Computed values

1. Ba4SrAu2S7O (Cm), +3% biaxial strain in the (100) plane: RS-DDH calculated Eg (direct) 1.443 eV
2. macedonite (PbTiO3), +2% biaxial strain in the (110) plane, other dimensions held: evGW0@r²SCAN calculated Eg (direct) 4.416 eV
3. Sr2STe (R-3m), on the lattice of Ba2STe: hybrid DFT (HSE06) calculated Eg (direct) 2.782 eV
4. In2S2BrI (Cm): r²SCAN+D3(BJ) calculated Eg (direct) 2.063 eV
5. InGaAl3N5 (R3m), +3% biaxial strain in the (0001) plane: mBJ calculated Eg (direct) 2.220 eV
6. InScO3 (R3c): hybrid DFT (HSE06) calculated Eg (direct) 4.453 eV
7. Li2TeBr4I2 (I4/m): r²SCAN-L calculated Eg (direct) 0.877 eV
8. Be2Sn2PAs3 (C2), -1.5% biaxial strain in the (001) plane: hybrid DFT (HSE06) calculated Eg (direct) 1.400 eV, strain-induced change in total energy 4.535 meV per atom, average in-plane stress (σxx + σyy)/2 (tensile > 0) -2.292 GPa
9. MgZnCuInS4 (I-4), +2.25% shear strain between [001] and [110]: hybrid DFT (HSE06) calculated Eg (direct) 2.224 eV
10. CaAuO2 (C2/m): DSH calculated Eg (direct) 2.727 eV
11. MgCu2SiS4 (Pmn21): sX-LDA calculated Eg (direct) 3.013 eV [experimental value: band gap = 3.2 eV (powder, UV/Vis/NIR diffuse reflectance)]
12. Ga2SiTe (I-42d): DD-RSH-CAM calculated Eg (direct) 1.500 eV
13. MgHfO3 (R32): PBEsol+U calculated Eg (direct) 3.987 eV
14. LiTiRhSi (F-43m): DSH calculated Eg (direct) 2.217 eV
15. MgTeO4 (I-4), on the lattice of MgSeO4: hybrid DFT (HSE06) calculated Eg (direct) 5.211 eV
16. MgCO3 (P321), +2% uniaxial strain along [0001], other dimensions held: BLYP calculated Eg (direct) 5.385 eV
17. Al5P4Sb (I-4m2): hybrid DFT (HSE06) calculated Eg (direct) 1.581 eV
18. CsLi2BiBr6 (R-3): hybrid DFT (HSE06) calculated Eg (direct) 4.307 eV
19. Fr4Au4Se3S (Imm2), at 3 GPa: hybrid DFT (HSE06) calculated Eg (direct) 2.783 eV
20. Al2Se3 (Cc): hybrid DFT (HSE06) calculated Eg (direct) 2.925 eV [experimental value: band gap = 3.1 eV (α, monoclinic)]
21. RbICl2 (P63/mmc): DFT (PBEsol) calculated Eg (direct) 2.212 eV
22. Mg2SnSiN4 (I-42m): r²SCANh calculated Eg (direct) 3.075 eV
23. Al4P2AsSb (R3m), at 8 GPa: r²SCAN0 calculated Eg (direct) 2.525 eV
24. LiBaSeH (P4/nmm): DFT (r2SCAN) calculated Eg (direct) 2.553 eV